Simulation summary

At the GGA-PBE level, B2NP in R3m shows a theoretical bandgap energy of 0.21 eV.
According to HSEsol, ZrSi2O6 in C222 has a theoretical bandgap energy of 6.68 eV.
According to HSE06@PBE, Ga8PAs6Sb in Pmm2 ((001) biaxial strain, ε_∥ = +2%, ε_⊥ = 0) has a theoretical bandgap energy of 0.77 eV.
According to RPBE, wurtzite BP in P63mc has a theoretical bandgap energy of 1.08 eV. When BP (F-43m) is measured, the band gap is 2.0 eV (300 K).
At the DFT-LDA level, rock-salt PbTe in Fm-3m ((110) biaxial strain, ε = -0.5%) shows a theoretical bandgap energy of 0.66 eV. In the lab, unstrained PbTe (Fm-3m) shows a band gap of 0.3 eV (approximate).
According to optB88-vdW, ε-InSe in P-6m2 ((0001) biaxial strain, ε = +2%) has a theoretical bandgap energy of 0.00 eV. When unstrained InSe (P-6m2) is measured, the band gap is 1.31 eV (4 K, near-band-edge photoluminescence peak).
At the GGA-PBE level, ZnF2 in Fm-3m shows a theoretical bandgap energy of 3.38 eV. In experiments on ZnF2 (P42/mnm), the band gap is 7.0 eV.
According to HSE06@PBE, SnCdO2 in P4mm has a theoretical bandgap energy of 1.16 eV.
At the GGA-PBEsol level, FeBC in P6_3mc ((11-20) biaxial strain, ε = +1%) shows a theoretical bandgap energy of 0.00 eV.
According to r²SCAN, Mg2SnGeO6 in R3 (+2.25% shear strain between [0001] and [11-20]) has a theoretical bandgap energy of 3.63 eV.
According to r2SCAN+rVV10, AlSc2Y2N5 in R3m has a theoretical bandgap energy of 0.49 eV.
According to HSE06@PBE, Au2Cs2Br5Cl in Fmm2 ((001) biaxial strain, ε = -1.5%) has a theoretical bandgap energy of 1.12 eV.
At the PBE0@PBE level, ordered Cs0.5K0.5Br in R-3m (under an applied pressure of 2 GPa) shows a theoretical bandgap energy of 6.57 eV.
According to HSE06@PBE, InGaS2 in P-6m2 has a theoretical bandgap energy of 1.78 eV.
According to HSE06@PBE, ordered W0.75Mo0.25O3 in P4/mmm ((110) biaxial strain, ε = -1%) has a theoretical bandgap energy of 1.84 eV.
According to GGA-PBE, AlGa5P2As4 in R3 has a theoretical bandgap energy of 0.93 eV.
At the GGA-PBE level, ordered Ti0.5Zr0.5C in P4/mmm shows a theoretical bandgap energy of 0.00 eV.
At the HSE level, ZnMgGe2O6 in C2/c shows a theoretical bandgap energy of 4.32 eV.
At the GGA-PBE level, Zn3SSe2 in Cmc2_1 ((100) biaxial strain, ε = -4.5%) shows a theoretical bandgap energy of 1.73 eV.
According to PBEsol+U, monoclinic TiO ((001) biaxial strain, ε_∥ = -3%, ε_⊥ = 0) has a theoretical bandgap energy of 0.00 eV.
At the DFT-LDA level, Sn2Cu3Ag3 in Pm ((001) biaxial strain, ε = +0.8%) shows a theoretical bandgap energy of 0.00 eV.
According to HSE, NbTa2VO8 in Imm2 has a theoretical bandgap energy of 0.00 eV.
According to GGA-PBEsol, wurtzite GaP in P63mc (+1.6% biaxial strain in the (10-10) plane) has a theoretical bandgap energy of 1.17 eV. In experiments on GaP (wurtzite, P63mc), the band gap is 2.13 eV (nanostructure, 4 K).
According to HSE, HfO2 in Pca21 (-1.5% biaxial strain in the (001) plane) has a theoretical bandgap energy of 6.03 eV. As measured, unstrained HfO2 (phase not stated) has a band gap of 5.8 eV.
At the HSE06@PBE level, ilmenite NaSbO3 shows a theoretical bandgap energy of 4.53 eV. As measured, it has a band gap of 3.6 eV (ilmenite).
According to r²SCAN, Au5Cu3Sn8 in C2/m has a theoretical bandgap energy of 0.00 eV.
At the DFT-LDA level, Ti2WSe6 in C2/m shows a theoretical bandgap energy of 0.00 eV.
According to mBJ, Cs2PdC2 in P-3m1 (at 0.5 GPa) has a theoretical bandgap energy of 1.98 eV.
At the HSE06@PBE level, ordered Ga0.25Al0.75As in Amm2 (uniaxially strained by +3% along [100]) shows a theoretical bandgap energy of 1.61 eV. When unstrained Ga0.25Al0.75As (alloy, F-43m) is measured, the band gap is 2.0 eV (300 K, indirect, Schottky barrier photoresponse).
According to r²SCAN, hexagonal WO3 in P6/mmm has a theoretical bandgap energy of 0.91 eV. Experiment gives WO3 (P6/mmm) a band gap of 2.81 eV (nanostructure, UV-vis diffuse reflectance).
At the rev-vdW-DF2 level, SnGeSeTe in Pmn2_1 ((010) biaxial strain, ε = +1.5%) shows a theoretical bandgap energy of 0.42 eV.
At the GGA-PBEsol level, SnZrHfPb3O9 in P3m1 shows a theoretical bandgap energy of 2.98 eV.